{"formula": "Mo2W", "sg": "No. 164", "xc": "GGA-PBE", "electronic density of states near the Fermi level (within about 0.2 eV) [states/eV per atom]": 0.551, "Fermi velocity averaged over the Fermi surface [10⁵ m/s]": 7.635}
{"formula": "Ga2InScO6", "sg": "No. 164", "case": "-2% (10-10) biaxial strain", "xc": "MACE-MPA-0+D3(BJ) (machine-learned potential)", "strain-induced change in total energy [meV per atom]": 7.449, "average in-plane stress (tensile positive) [GPa]": -5.289}
{"formula": "VSe (vanadium(II) selenide)", "sg": "No. 63", "case": "shear strain of +1.5% between the [010] and [001] directions", "xc": "RPBE", "maximum local spin moment [Bohr magnetons]": 2.224}
{"formula": "MoMgCa2O6", "sg": "No. 87", "xc": "HSE06@PBE", "calculated bandgap [eV]": 4.17}
{"formula": "Si3CGe2", "sg": "I-4m2", "xc": "LDA", "calculated bandgap [eV]": 0.00}
{"formula": "zinc-blende carborundum", "case": "(111)-plane biaxial strain: +1%, cell clamped out of plane", "xc": "Tersoff (force field)", "remark": "without LO-TO splitting", "ω_max(Γ) [cm-1]": 977, "experimental value": "unstrained SiC (3C (zinc blende), F-43m): highest zone-centre phonon = 797.5 cm⁻¹ (292 K, FTIR reflectance)"}
{"formula": "Mg3STe2", "sg": "No. 119", "xc": "MACE-MPA-0 (machine-learned potential)", "remark": "without LO-TO splitting", "ω_max(Γ) [cm-1]": 294}
{"formula": "Mo2W2S3Se5", "sg": "No. 6", "case": "-1.2% (001) biaxial strain", "xc": "GFN1-xTB (tight binding)", "mh* (harmonic average over directions) [m_e]": 1.146, "strain-induced change in total energy [meV per atom]": 3.254, "average in-plane stress (tensile positive) [GPa]": -2.370}
{"formula": "InNa3", "sg": "No. 225", "xc": "GGA-PBEsol", "remark": "without LO-TO splitting", "ω_max(Γ) [cm-1]": 149}
{"formula": "SrPd2As2", "sg": "I4/mmm", "case": "at 4 GPa", "xc": "GGA-PBE", "electronic density of states near the Fermi level (within about 0.2 eV) [states/eV per atom]": 0.384}
{"formula": "BN (boron nitride)", "sg": "No. 42", "xc": "GGA-PBEsol", "conduction-band effective mass [m_e]": 0.48}
{"formula": "Mn2SeO5", "sg": "No. 12", "xc": "PBE+U", "maximum local spin moment [Bohr magnetons]": 4.590}
{"formula": "NbS2 (niobium(IV) sulfide)", "case": "2D form, using the NbSe2 cell parameters", "xc": "GGA-PBEsol", "remark": "without LO-TO splitting", "ω_max(Γ) [cm-1]": 371}
{"formula": "Hf2CaBaO6", "sg": "No. 121", "xc": "r²SCAN", "conduction-band effective mass [m_e]": 0.82}
{"formula": "FeGe2", "sg": "Fmmm", "xc": "GGA-PBEsol", "average volume per atom [Å^3/atom]": 13.7}
{"formula": "HgMgSeTe", "sg": "No. 160", "case": "ε_[1-100] = -4.5%, uniaxial", "xc": "GGA-PBEsol", "strain-induced change in total energy [meV per atom]": 7.693, "axial stress under uniaxial loading (tensile positive) [GPa]": -1.655}
{"formula": "Sn2BiNaO6", "sg": "No. 146", "case": "under 4 GPa pressure", "xc": "LDA", "conduction-band effective mass [m_e]": 0.90}
{"formula": "Sr2MgWO6", "sg": "I4/m", "case": "-3% biaxial strain in the (001) plane", "xc": "GGA-PBEsol", "conduction-band effective mass [m_e]": 1.27}
{"formula": "Nb3HfO8", "sg": "No. 71", "case": "under 12 GPa pressure", "xc": "LDA", "electronic density of states near the Fermi level (within about 0.4 eV) [states/eV per atom]": 0.466}
{"formula": "Mo3ZrTe8", "sg": "No. 6", "case": "ε_[001] = +2.4%, uniaxial", "xc": "rVV10", "largest Mo–ligand distance in the first coordination shell [Å]": 3.116, "mean strain normal to the load axis [%]": -0.547}
{"formula": "CuAlO2 (copper aluminum dioxide)", "sg": "No. 160", "case": "under 1.5 GPa pressure", "xc": "GGA-PBE", "unit-cell parameter a [Å]": 3.113, "lattice parameter c [Å]": 16.13, "theoretical density [g/cm^3]": 4.507, "average nearest-neighbor distance ⟨dNN⟩ [Å]": 1.833, "average distance from the Al site to its 4 nearest neighbors [Å]": 1.831, "experimental value": "CuAlO2 (rhombohedral, R-3m) at ambient pressure: density = 5.104 g/cm³ (X-ray)"}
{"formula": "GaIn3Se3S", "case": "2D form, both in-plane lattice constants changed by -1.2%", "xc": "GGA-PBE", "conduction-band effective mass [m_e]": 0.20}
{"formula": "In3Ag3Li2", "sg": "No. 8", "case": "-1.5% (001) biaxial strain", "xc": "GGA-PBE", "unit-cell parameter a [Å]": 8.707, "unit cell dimension b [Å]": 4.425, "lattice parameter c [Å]": 8.870, "theoretical density [g/cm^3]": 7.479, "average nearest-neighbor distance ⟨dNN⟩ [Å]": 2.873, "distance from indium to the closest atom in its first coordination shell [Å]": 2.847}
{"formula": "Pb2AsI", "sg": "No. 38", "xc": "WC", "remark": "doubtful: it includes the strain energy of another functional's geometry", "formation energy from the elements [eV atom⁻¹]": -0.13}
{"formula": "Mg4SiGe", "sg": "No. 123", "case": "ε_[100] = -1.5%, uniaxial", "xc": "PET-MAD-S 1.6+D3(BJ) (machine-learned potential)", "softest optical mode frequency at q = 0 (negative if unstable) [cm-1]": 152.3}
{"formula": "MgZnO2", "sg": "Cmmm", "case": "-1.6% biaxial strain in the (001) plane", "xc": "rigid-ion Morse (force field)", "average volume per atom [Å^3/atom]": 12.2}
{"formula": "CdBa3F8", "sg": "No. 221", "xc": "PET-MAD-S 1.6 (machine-learned potential)", "average volume per atom [Å^3/atom]": 18.0}
{"formula": "Ni2PdPtFe2", "sg": "No. 10", "xc": "GGA-PBE", "unit-cell parameter a [Å]": 4.627, "unit cell dimension b [Å]": 2.668, "lattice parameter c [Å]": 6.331, "theoretical density [g/cm^3]": 11.27, "average nearest-neighbor distance ⟨dNN⟩ [Å]": 2.529, "conventional unit-cell parameter β [degrees]": 90.50}
{"formula": "AlB2-type yttrium diboride", "case": "+0.8% (0001) biaxial strain", "xc": "PET-OMat-S (machine-learned potential)", "strain-induced change in total energy [meV per atom]": 1.632, "average in-plane stress (tensile positive) [GPa]": 2.597}
{"formula": "HgPbSSe", "sg": "No. 160", "xc": "HSE", "calculated lowest direct bandgap [eV]": 1.357}
{"formula": "PbSiGe2", "sg": "No. 115", "xc": "optB86b-vdW", "formation energy from the elements [eV atom⁻¹]": 0.24}
{"formula": "Ta2O5 (ditantalum pentoxide)", "sg": "No. 25", "case": "-2% (001) biaxial strain", "xc": "GGA-PBEsol", "calculated lowest direct bandgap [eV]": 2.619, "experimental value": "unstrained Ta2O5 (Amm2): band gap = 4.0 eV (powder, diffuse reflectance)"}